Simulation summary

| Compound | Space group | Case | Theory | Remark | Result | expt. |
|---|---|---|---|---|---|---|
| Ca$_{2}$SiSe$_{4}$ | Cmmm, orthorhombic | - | CAM-B3LYP | - | atomic volume 27.3 Å³/atom | - |
| Bi$_{3}$Sr$_{2}$ | Pnna, orthorhombic | - | r2SCAN meta-GGA | - | atomic volume 35.7 Å³/atom | volume 35.03 Å³/atom (diffraction) |
| (100) W$_{4}$TaTi$_{3}$ surface | Cmm2, orthorhombic | slab thickness = 7.9 Å | r2SCAN+SOC | - | density of states within about 0.2 eV of the Fermi energy 1.119 states/eV per atom | - |
| HfTeSe$_{4}$ | C2/m, monoclinic | neutral tellurium vacancy, vs. pure elements, 36 atoms/cell | vdW-DF3-opt1 | doubtful: it includes the strain energy of another functional's geometry | energy of formation 1.39 eV | - |
| AlCu$_{2}$Ni | P4/mmm, tetragonal | - | OFR2 | - | density of states within about 0.4 eV of the Fermi energy 0.422 states/eV per atom | - |
| InCuAg$_{4}$ | P3m1, trigonal | - | HSE06 hybrid DFT | - | calculated E$_{g}$ 0.00 eV | - |
| Ca3Pd2 | P4/mbm | neutral Pd vacancy, 30-atom cell, Ca-rich | r2SCAN meta-GGA | - | energy of formation 0.02 eV | - |
| MgCaGe | P4/nmm, tetragonal | - | r2SCAN meta-GGA | - | E$_{f}$ -0.63 eV atom⁻¹ | - |
| Nb$_{4}$TeSe$_{3}$S$_{4}$ | Pm, monoclinic | - | PET-MAD-S 1.6 (machine-learned potential) | doubtful: it includes the strain energy of another functional's geometry | E$_{f}$ -1.03 eV atom⁻¹ | - |
| GaAl2PSb2 | Cm | - | WC | - | calculated E$_{g}$ 0.70 eV | - |
| Y2Zr2BiSb | Cmcm | - | PET-OMat-S (machine-learned potential) | - | bulk modulus B$_{0}$ 76 GPa | - |
| Sc2S2BrI | Pmm2 | Te substituting for Br, 1 in 4 | r2SCAN+D3(BJ) | - | net spin magnetic moment per cell 1 Bohr magnetons; maximum local spin moment 0.549 Bohr magnetons | - |
| (010) Ru$_{2}$GdB$_{2}$ surface | Fddd, orthorhombic | slab thickness = 8.9 Å | optPBE-vdW | - | calculated E$_{g}$ 0.00 eV | - |
| sodium aluminum tetrafluoride | Cmcm, orthorhombic | - | r2SCAN meta-GGA | - | calculated smallest direct gap 7.761 eV | - |
| Hf$_{4}$K$_{3}$CsTe$_{8}$ | R3m, rhombohedral | - | DFT-LDA | doubtful: it includes the strain energy of another functional's geometry | E$_{f}$ -0.89 eV atom⁻¹ | - |
| Zr$_{5}$Si$_{2}$As | Fmmm, orthorhombic | neutral nitrogen interstitial defect, simulation box of 32 atoms | r2SCAN meta-GGA | - | density of states within about 0.4 eV of the Fermi energy 0.670 states/eV per atom | - |